Sr3AlO4H (I4/mcm): calculated and measured properties

Lattice constant c: calculated: r²SCAN 11.17 Å | experiment: 11.157 Å (powder diffraction)
Lattice constant a: calculated: r²SCAN 6.735 Å | experiment: 6.756 Å (powder diffraction)